| Formula | Space group | System | Method | Remark | Result | measured |
|---|---|---|---|---|---|---|
| Sr2Ir3O8 | R-3m | - | DFT-HSE06 | - | maximum magnetic moment on an individual atom 0.50 μ_B; saturation magnetic polarisation J_s 0.00 T; energy advantage of parallel spin alignment over the best alternative arrangement -41 meV per magnetic atom | - |
| HfZr | P4/mmm | - | DFT-r2SCAN | - | D_calc 9.78 g/cm^3; energy above the convex hull of competing phases 104 meV/atom; energy of cohesion 5.95 eV per atom; DOS(E_F) 1.41 per eV per atom | - |
| CsCl-type PdIn | - | Vac(Pd)^× | r2SCAN with the RPA's correction | - | Pd vacancy formation energy with RPA correction 1.15 eV | - |
| BaSrV4N8 | P-31m | - | DFT-r2SCAN | - | electronic part of the relative permittivity at the r²SCAN level 7.61 | - |
| ErPt | Pnma | (101) surface, slab: large | RPBE | - | sulfur adsorption energy calculated with the RPBE functional -1.988 eV | - |
| Sr2Mg2Zn15 | R-3m | (0001) face | RPBE | relaxed again to a volume 9% larger than its try's | nitrogen adsorption energy calculated with the RPBE functional 0.03 eV | - |
| Mg8GaIr7F48 | R-3 | - | DFT-r2SCAN | - | modulus of rigidity 27 GPa; Young's modulus of elasticity 62 GPa | - |
| GaSb | - | (110) face | r2SCAN+rVV10 | - | semilocal ionisation potential IP = E_vac − E_V 4.60 eV; electron affinity χ from a semilocal functional 3.87 eV | ionisation energy = 4.91 eV ((110) face), electron affinity = 4.06 eV (single crystal, (110) face, photoelectric threshold minus gap) |
| CaPd4P3 | Pnma | - | DFT-r2SCAN | - | ΔH_f -0.63 eV per atom | - |
| HgBeTe2 | I-42d | - | derived from HSE06, and from the study of doping limits (r2SCAN, against HSE06's band edges) | - | width of the Fermi-level window between the doping limits 1.71 eV | - |
| Li7Nb12O24 | P-1 | - | DFT-r2SCAN | - | bulk modulus B_0 124 GPa | - |
| Zr6CN5 | C2/m | - | DFT-r2SCAN | - | net spin moment 0.00 μ_B/atom | - |
| Cu2InS3 | Fdd2 | (010) face | DFT-r2SCAN | - | γ_surf 0.54 J/m^2 | - |
| Cs2ZrO3 | Cmcm | - | r2SCAN+rVV10 | - | D_calc 5.27 g/cm^3; energy above the convex hull of competing phases -82 meV/atom; energy of cohesion 5.41 eV per atom | density = 5.2 g/cm³ (orthorhombic, theoretical (X-ray) density) |
| MgCd3S4 | P-43m | - | DFT-HSE06 | - | mean atomic volume 24.7 Å^3/atom | - |
| Sr2Cu2ZrS5 | C2/m | - | DFT-r2SCAN | - | ΔH_f -1.65 eV per atom | - |
| La6NbO12 | R-3 | - | r2SCAN+rVV10 | - | net spin moment 0.05 μ_B/atom | - |
| RbNaO | P4/nmm | (001) face | DFT-r2SCAN | - | VBM depth below vacuum 1.62 eV | - |
| MoZn3 | Pm-3m | - | DFT-r2SCAN | - | modulus of rigidity 89 GPa; Young's modulus of elasticity 223 GPa | - |
| Hf6C5O | C2/m | (131) face | RPBE | on (131), O next to Hf, H to C | RPBE dissociative adsorption energy of H2O (adjacent fragments) -0.97 eV | - |
| NiCrTe4 | P2/m | - | r2SCAN+rVV10 | - | barrier height for layer gliding 5.76 meV/Å²; sliding energy barrier (higher value if there are two interlayer gaps) 5.76 meV/Å² | - |
| Co3Ga | P63/mmc | (10-10) face | DFT-r2SCAN | - | workfunction 4.73 eV | - |
| La3MgO | Pm-3m | - | DFT-r2SCAN | - | ΔH_f -1.31 eV per atom | - |
| Ga4TiO8 | C2/m | Be(i) | the study of a defect (r2SCAN, against HSE06's band edges, with one trapped carrier's self-interaction removed) | - | defect formation energy for a midgap Fermi level, minimized over the allowed atomic chemical potentials -1.14 eV; energy to form the interstitial from its elemental reservoir at a mid-gap Fermi level -3.73 eV | - |